When α-NaAlO2 [R-3m] is calculated with GGA-PBEsol, the formation energy is -2.63 eV per atom. In experiments on NaAlO2 (Pna21), the formation enthalpy is -1130 kJ/mol, or -2.94 eV/atom (298 K, thermochemical tables).

We ran LAK on PdBaO$_3$ [Pm$\bar{3}$m, cubic] and found that its formation energy is -1.57 eV per atom.

When SnLu$_2$ [P6$_3$/mmc, hexagonal] is calculated with GGA-PBEsol, the formation energy is -0.53 eV per atom.

When PbSnGe$_2$ [Pmc2$_1$, orthorhombic] is calculated with HSE, the formation energy is 0.17 eV per atom.

When Ru$_3$W [Pmm2, orthorhombic] is calculated with r²SCAN, the formation energy is -0.01 eV per atom.

We ran r²SCAN on AlAg$_2$BSe$_4$ [I$\bar{4}$, tetragonal] and found that its formation energy is -0.43 eV per atom.

When Sn$_2$Si$_5$Ge [Pm, monoclinic] is calculated with GGA-PBEsol, the formation energy is 0.10 eV per atom.

We ran GGA-PBEsol on Cu$_2$ZrY [Fm$\bar{3}$m, cubic] and found that its formation energy is -0.09 eV per atom.

When RbVN2 [Fd-3m] is calculated with PBEsol+SOC, the formation energy is -0.82 eV per atom.

We ran GAM on TiRh3 [Pm-3m] and found that its formation energy is -0.55 eV per atom.

We ran SevenNet-l3i5 (machine-learned potential) on GaSiIO$_6$ [P312, trigonal] and found that its formation energy is -1.17 eV per atom.

We ran PET-OMAD-S (machine-learned potential) on WTiGeSi3 [P4/mmm] and found that its formation energy is -0.43 eV per atom.

When CuNa$_3$Cl$_4$ [I$\bar{4}$2m, tetragonal] is calculated with r²SCAN, the formation energy is -1.62 eV per atom.

We ran vdW-DF2 on AlB2-type BaGa2 [P6/mmm] and found that its formation energy is -0.60 eV per atom.

When ZrPdTe4 [P-3m1] is calculated with r²SCAN, the formation energy is -0.68 eV per atom.

When BaSnSb2O8 [P-3m1] is calculated with PBEsol+D3(BJ), the formation energy is -1.58 eV per atom.

We ran GGA-PBEsol on Cd$_5$ZnO$_6$ [P31m, trigonal] and found that its formation energy is -1.09 eV per atom.

When Cu$_2$Pd$_3$Mg [P$\bar{3}$m1, trigonal] is calculated with r²SCAN+rVV10, the formation energy is -0.37 eV per atom.

We ran r²SCAN+rVV10 on Zr2Pt2GaSb [I-42d] and found that its formation energy is -1.13 eV per atom.

We ran GGA-PBEsol on AuNbHf$_2$ [P4/mmm, tetragonal] and found that its formation energy is -0.30 eV per atom.

We ran LDA on BaSrSi [P4$_2$/mmc, tetragonal] and found that its formation energy is -0.33 eV per atom.

When Sc$_2$Se [P$\bar{3}$m1, trigonal] is calculated with GGA-PBEsol, the formation energy is -1.06 eV per atom.

When BiIn2SbTe6 [Cm] is calculated with PET-OMat-S (machine-learned potential) (remark: doubtful: it includes the strain energy of another functional's geometry), the formation energy is -0.20 eV per atom.

When Ga$_2$In$_3$AsSb$_4$ [R3m, rhombohedral] is calculated with LDA, the formation energy is -0.12 eV per atom.

When MnNa$_2$I$_5$Br [I4mm, tetragonal] is calculated with GGA-PBEsol, the formation energy is -0.85 eV per atom.

We ran rev-vdW-DF2 on CdY$_2$La [P4/mmm, tetragonal] and found that its formation energy is -0.18 eV per atom.

When Cs$_2$NaKSe$_2$ [P4mm, tetragonal] is calculated with SevenNet-l3i5 (machine-learned potential), the formation energy is -0.91 eV per atom.

When Ti2Pd2Zn2InAl [P-4m2] is calculated with GGA-PBEsol, the formation energy is -0.45 eV per atom.

When TaLiO$_2$ [P6$_3$/mmc, hexagonal] is calculated with RPA@r²SCAN, the formation energy is -2.57 eV per atom.

When K$_2$H$_2$SSe [Pm, monoclinic] is calculated with WC (remark: doubtful: it includes the strain energy of another functional's geometry), the formation energy is -0.73 eV per atom.

We ran r²SCAN on MnAu$_2$GeSe$_4$ [I$\bar{4}$2m, tetragonal] and found that its formation energy is -0.26 eV per atom.

When KAuICl [R3m] is calculated with GGA-PBEsol, the formation energy is -0.94 eV per atom.